Computed values

Crystal; Symmetry; Case; Theory; Remark; Volume [A^3/atom]; measured
tetragonal Ru2Ir3Ag; P4/mmm; -; HSE06; -; 14; -
rhombohedral Pb3SnSTe3; R3m; -2% [0001] uniaxial strain; PET-OMAD-S (machine-learned potential); -; 31; -
monoclinic HfO2; C2/m; -; r2SCAN; -; 14; HfO2 (P21/c): volume 11.53 Å³/atom (diffraction)
tetragonal La5LuIn2N2; I4/mmm; -; r2SCAN; -; 26; -
orthorhombic MnCo; Pmma; -; optB88-vdW; -; 10; -
Ga2Te4S; C2/m; -; SevenNet-0+D3(BJ) (machine-learned potential); -; 29; -
Hg3BeSe2Te2; Pmm2; -; PET-OMat-S (machine-learned potential); -; 30; -
YScIn2N4; R3m; -1% uniaxial strain along [0001]; r2SCAN; -; 13; -
orthorhombic SrCu2O3; Cmmm; under 5 GPa pressure; HSE06; -; 13; -
hexagonal HfB2; -; -1.5% [11-20] uniaxial strain; TM; -; 10; unstrained HfB2 (P6/mmm): volume 9.90 Å³/atom (diffraction)
monoclinic ordered GaP0.6As0.4; Cm; under 1 GPa pressure; LDA; -; 21; -
rhombohedral Cd2Mn5Te7; R3m; -; r2SCAN; not the ground state; 33; -
rhombohedral BaMgC2O6; R-3; -; MACE-MPA-0+D3(BJ) (machine-learned potential); -; 12; BaMgC2O6 (R32): volume 12.21 Å³/atom (diffraction)
VTaO4; I41md; -; r2SCAN; -; 11; -
monoclinic SrNb2O6; C2/m; -; HSE06; -; 15; SrNb2O6 (P21/c): volume 13.18 Å³/atom (diffraction)
hexagonal Mg2LaHgP3; P63/mmc; +1.2% [11-20] uniaxial strain; LDA; -; 23; -
monoclinic ordered Sr0.75Ca0.25Se2; P2; +0.8% [001] uniaxial strain; r2SCAN; -; 29; -
cubic Pd3In; Pm-3m; -; rev-vdW-DF2; -; 16; -
monoclinic Au3PSSe3; Cm; -; r2SCAN+D4+SOC; -; 23; -
TiMo3S6Te2; P3m1; -; rVV10; -; 21; -
tetragonal BaNi2P2; I4/mmm; under 3 GPa pressure; r2SCAN; -; 18; -
hexagonal YAl2; P6/mmm; (0001) biaxial strain, ε = -2%; MACE-MPA-0 (machine-learned potential); -; 20; -
CsKTe; P42/mmc; -; HSE06; -; 54; -
HfZrSn2Se8; P-1; -; rVV10; -; 27; -